Simulation summary

Ir2Th3Ge4 (space group No. 12)
functional: DFT (r2SCAN)
average volume per atom: 21.9 Å³/atom

Ni3RhCu2 (space group C2/c)
functional: DFT (r2SCAN)
average volume per atom: 11.5 Å³/atom

Pd7Cr3 (space group No. 12)
functional: DFT (r2SCAN)
average volume per atom: 14.8 Å³/atom

CsAuO (space group I4/mmm)
functional: r2SCAN+rVV10
average volume per atom: 26.0 Å³/atom
experiment: volume = 26.54 Å³/atom (diffraction)

Zn7Pt4La3 (space group No. 12)
functional: DFT (r2SCAN)
average volume per atom: 19.1 Å³/atom

InNi12Mn3 (space group No. 123)
functional: DFT (r2SCAN)
average volume per atom: 11.6 Å³/atom

IrRh2Ba8 (space group No. 12)
functional: r2SCAN+rVV10
average volume per atom: 43.8 Å³/atom

RbBrCl (space group I4/mmm)
functional: r2SCAN+rVV10
average volume per atom: 35.3 Å³/atom

CaRbPSe4 (space group No. 11)
functional: r2SCAN+rVV10
average volume per atom: 28.9 Å³/atom

CrBi2Na3Se6 (space group No. 12)
functional: r2SCAN+rVV10
average volume per atom: 24.5 Å³/atom

ScOF (scandium oxyfluoride) (space group No. 61)
functional: DFT (r2SCAN)
average volume per atom: 11.2 Å³/atom
experiment: ScOF (P21/c): volume = 11.46 Å³/atom (diffraction)

Cs4Y2O4(O2) (space group C2/m)
functional: DFT (r2SCAN)
average volume per atom: 21.5 Å³/atom